Simulation summary

* cubic Mg<sub>2</sub>Si: LAK atomic volume 21 Å^3/atom; vs measured: volume 21.34 Å³/atom (diffraction)
* tetragonal beryllium hydride (BeH<sub>2</sub>) (P4<sub>2</sub>/mnm, tetragonal): LDA Hill shear modulus 70.87 GPa, E<sub>VRH</sub> 168.5 GPa, elastic constant C<sub>11</sub> 138.6 GPa, elastic constant C<sub>12</sub> 62.77 GPa, elastic constant C<sub>13</sub> 40.44 GPa
* half-Heusler TiNiGe, at 6 GPa: r²SCAN electron effective mass m* 0.91 m_0
* gamma-ZrH (P42/mmc): GGA-PBEsol resistivity ρ at 300 K 26 μΩ cm
* antifluorite K<sub>2</sub>Te, -1% [001] uniaxial strain: WC atomic volume 44 Å^3/atom; vs measured: unstrained K2Te (Fm-3m): volume 45.15 Å³/atom (diffraction)
* rhombohedral scandium indium nitride (ScInN<sub>2</sub>) (R-3m, rhombohedral): GGA-PBEsol (remark: without LO-TO splitting) maximum zone-center phonon frequency (no LO-TO splitting) 582 cm⁻¹
* tetragonal gallium aluminum nitride (GaAl<sub>2</sub>N<sub>3</sub>) (I4/mmm, tetragonal), +1% [100] uniaxial strain: revTPSS electron effective mass m* 0.45 m_0
* tetragonal hafnium zirconium nitride (HfZrN<sub>2</sub>) (P4/mmm, tetragonal): GGA-PBEsol B<sub>0</sub> 277 GPa